Pb<sub>6</sub>OTe<sub>5</sub> [C2/m], biaxial ε<sub>∥</sub> = +1.2%, (001) plane | DFT (PBE) | calculated lowest direct band-gap energy E<sub>dir</sub> 0.610 eV
BaCa3O4 [C2/m] | HSE06@PBE | calculated lowest direct band-gap energy E<sub>dir</sub> 4.796 eV
wurtzite MgTe [P63mc], +0.75% biaxial strain in the (0001) plane | GW (G0W0 from PBE) | calculated lowest direct band-gap energy E<sub>dir</sub> 3.438 eV; vs experimental value: unstrained MgTe (β, wurtzite, P63mc): band gap = 3.49 eV (direct)
scandium yttrium oxide ScYO<sub>3</sub> [R3c] | mBJ | calculated lowest direct band-gap energy E<sub>dir</sub> 5.749 eV
ordered SnS<sub>1.5</sub>Se<sub>0.5</sub> [P3m1], biaxial ε<sub>∥</sub> = -2.4%, (0001) plane | PBE+D3(BJ) | calculated lowest direct band-gap energy E<sub>dir</sub> 1.014 eV
ordered Ga<sub>0.5</sub>Al<sub>0.5</sub>BN<sub>2</sub> [P3m1] | GW (G0W0 from PBE) | calculated lowest direct band-gap energy E<sub>dir</sub> 5.290 eV
TiSiC<sub>2</sub> [P3m1], biaxial ε<sub>∥</sub> = +2%, (0001) plane | HSE06+D3(BJ) | calculated lowest direct band-gap energy E<sub>dir</sub> 2.110 eV
ordered Si<sub>0.5</sub>Ge<sub>0.5</sub> [Cm] | HSE06@PBE (remark: doubtful: the step to a band edge, which was taken from another method's bands, may not hold here) | calculated lowest direct band-gap energy E<sub>dir</sub> 0.738 eV
ordered Hf<sub>0.5</sub>Ti<sub>0.5</sub>S<sub>2</sub> [P2<sub>1</sub>/m] | HSE06 hybrid DFT | calculated lowest direct band-gap energy E<sub>dir</sub> 1.404 eV
HfSSe [C2/m] | optB86b-vdW | calculated lowest direct band-gap energy E<sub>dir</sub> 0.396 eV
tantalum niobium oxide TaNbO<sub>5</sub> [Pm], biaxial ε<sub>∥</sub> = +1.6%, (001) plane | DFT (PBE) | calculated lowest direct band-gap energy E<sub>dir</sub> 2.068 eV
zinc blende boron monophosphide [F-43m], biaxial ε<sub>∥</sub> = +1.6%, (001) plane | GLLB-SC | calculated lowest direct band-gap energy E<sub>dir</sub> 3.699 eV; vs experimental value: BP (F-43m): smallest direct gap = 4.25 eV (film, photo- and electroreflectance)